Computed values

According to r²SCAN+U, Li4AlCr3O8 (P2/m) has a K_0 of 143 GPa.

According to r2SCAN, V4AlSn (P3m1) has a K_0 of 118 GPa.

According to r2SCAN, Fe4AlGe (C2/m) has a K_0 of 152 GPa.

According to r2SCAN, KZnSb (P6_3/mmc) has a K_0 of 29 GPa.

According to r2SCAN, YPt7Sb2 (I4/mmm) has a K_0 of 175 GPa.

At the r2SCAN level, Er6Cu16Al7 (Fm-3m) shows a K_0 of 106 GPa.

At the r²SCAN+rVV10 level, ordered Hf0.2Ti0.8Te2 (C2/m) shows a K_0 of 30 GPa.

According to PBEsol, Ag6Zn7 (I4/mmm) has a K_0 of 115 GPa.

At the r²SCAN+rVV10 level, Ni7SbAs2 (I4/mmm) shows a K_0 of 182 GPa.

At the PBEsol level, Zr5CuIn3 (P63/mcm) shows a K_0 of 110 GPa.

According to r²SCAN+rVV10, Sn2TeS (Pm) has a K_0 of 25 GPa.

According to r2SCAN, CsHoO2 (P63/mmc) has a K_0 of 90 GPa.

At the r2SCAN level, NaSCN (Pnma) shows a K_0 of 17 GPa.

According to r2SCAN, cubic BaSnO3 has a K_0 of 159 GPa. Measurements on it find a bulk modulus of 145.8 GPa (polycrystal, 95% dense, ultrasonic pulse-echo).

At the r2SCAN level, K2SiN2 (Ibam) shows a K_0 of 47 GPa.

According to r²SCAN+rVV10, HgZn2Se3 (Cc) has a K_0 of 63 GPa.

At the r2SCAN level, Sc6TeSe2 (P2_1/c) shows a K_0 of 70 GPa.

According to r2SCAN, HfTa3Ga2 (Fmm2) has a K_0 of 183 GPa.

At the r2SCAN level, Al8SbP7 (F-43m) shows a K_0 of 84 GPa.

According to r2SCAN, Ca2GeO4 (Pnma) has a K_0 of 93 GPa.

At the r²SCAN+U+rVV10 level, Cu2(PO4)F (C2/c) shows a K_0 of 144 GPa.

According to r²SCAN+rVV10, wurtzite ZnS (P63mc) has a K_0 of 81 GPa. Measurements on it find a bulk modulus of 80 GPa (energy-dispersive x-ray diffraction in a diamond anvil cell).

According to r2SCAN, Sc3GaS6 (R3) has a K_0 of 87 GPa.

According to r2SCAN, Hg2Ni2OF6 (Fd-3m) has a K_0 of 119 GPa.

At the r2SCAN level, LiAgGa (P-6m2) shows a K_0 of 62 GPa.

According to r2SCAN, Zr4GeSb3 (Pm-3m) has a K_0 of 101 GPa.

According to r²SCAN+rVV10, K4GeSe4 (Pnma) has a K_0 of 18 GPa.

At the r²SCAN+U level, TiV2O4 (P-1) shows a K_0 of 166 GPa.

According to r²SCAN+U, Fe2WO6 (Pbcn) has a K_0 of 206 GPa.

According to r²SCAN+rVV10, Ag6(TeO6)(O2) (R-3) has a K_0 of 67 GPa.

According to r2SCAN, perovskite Mn2CrSbO6 has a K_0 of 195 GPa.

At the r²SCAN+U+rVV10 level, LiMo2O4 (Imma) shows a K_0 of 92 GPa.